Computed values

Mg₃Ta₅Si₄N₁₄ [P3m1]; r²SCAN; V/N: 10.6 Å3/atom
Mg₂CuIn₈ [P4/mmm], (112) surface; r²SCAN; vacuum work function: 3.94 eV
BaNb2O6 [C2/m]; r²SCAN; bulk modulus K: 89 GPa
Ca₂Ag₅Bi₅Ge₅(OH)Se₁₆F [P2₁/m]; r2SCAN+rVV10; computed band gap E_g: 0.68 eV
W₂SeS₃ [R3m]; HSE; computed minimum direct band gap: 2.15 eV; computed SOC-corrected band gap: 1.41 eV
Mn₅GaSi [P4/nmm], (001) surface, slab: large; RPBE; ΔE_C (RPBE): 2.31 eV; ΔE_O (RPBE): -0.25 eV; RPBE adsorption energy difference E_ads(C) − E_ads(O): 2.56 eV
delafossite CuGaO₂ [R3̄m]; HSE; computed band gap E_g: 2.45 eV; vs experiment: band gap 2.55 eV (powder, optical absorption)
Mg₁₂SbTe₁₀I [P4̄m2]; HSE; computed SOC-corrected band gap: 1.98 eV
antifluorite Mg₂C; HSE06 with spin-orbit coupling where it matters, at 300 K; HSE06 hole DOS mass: 5.66 mₑ
Hf12Mo4N15 [P4/mmm]; r²SCAN (remark: the magnetic order is undecided); magnetic moment: 0.00 μ_B/atom
Os₂GeSi₂ [Pbcn]; r²SCAN; V/N: 14.5 Å3/atom
Al₂TaSbO₈ [Imm2]; r2SCAN+rVV10; shear modulus: 131 GPa; tensile modulus: 330 GPa